First-principles data

Q: What does r²SCAN give for NaScPb [Pnma]?
A: The volume is 28 Å³/atom.

Q: What does r²SCAN give for BaCoRuH$_6$ [Cc]?
A: The volume is 11 Å³/atom.

Task: estimate the PBE result for TaIr$_3$ [P6$_3$/mmc].
Answer: volume 15 Å³/atom
Experiment gives TaIr3 (Pm-3m) a volume of 14.67 Å³/atom (diffraction).

Q: What does r²SCAN give for CsPbO(CO3) [P1]?
A: The volume is 17 Å³/atom.

Q: What does r2SCAN+rVV10 give for Heusler Co$_2$VAl?
A: The volume is 12 Å³/atom.

Task: estimate the r2SCAN+U result for Ba$_2$LuWO$_6$ [I4/mmm].
Answer: volume 15 Å³/atom

Task: estimate the r2SCAN+U+rVV10 result for Tl4MnI6 [Im-3m].
Answer: volume 43 Å³/atom

Q: What does r2SCAN+rVV10 give for β-Li$_3$N?
A: The volume is 8 Å³/atom.
Measurements on Li3N (P6/mmm) find a volume of 11.36 Å³/atom (diffraction).

Q: What does PBE give for CaCo2 [Fd-3m]?
A: The volume is 16 Å³/atom.

Task: estimate the r2SCAN+rVV10 result for Ca2NiO2Br2 [I4/mmm].
Answer: volume 18 Å³/atom

Q: What does r²SCAN give for RaSr$_2$TeO$_6$ [I$\bar{4}$]?
A: The volume is 16 Å³/atom.

Q: What does r²SCAN give for Ti$_9$Mo$_3$Si$_4$B$_2$ [P$\bar{6}$2m]?
A: The volume is 14 Å³/atom.

Task: estimate the r2SCAN+U result for KFe$_2$(PO$_4$)$_2$ [P2$_1$/c].
Answer: volume 13 Å³/atom

Q: What does r2SCAN+D4 give for CdSeO$_3$·H$_2$O [Ama2]?
A: The volume is 12 Å³/atom.
When CdH2SeO4 (Pnma) is measured, the volume is 12.27 Å³/atom (293 K, diffraction).

Q: What does r²SCAN give for Ti$_2$Hg$_2$C [P6$_3$/mmc]?
A: The volume is 17 Å³/atom.

Q: What does r²SCAN give for K$_2$Cr$_4$O$_{13}$ [C2] (NM calculation)?
A: The volume is 18 Å³/atom.
As measured, K2Cr4O13 (Pc) has a volume of 15.71 Å³/atom (173 K, diffraction).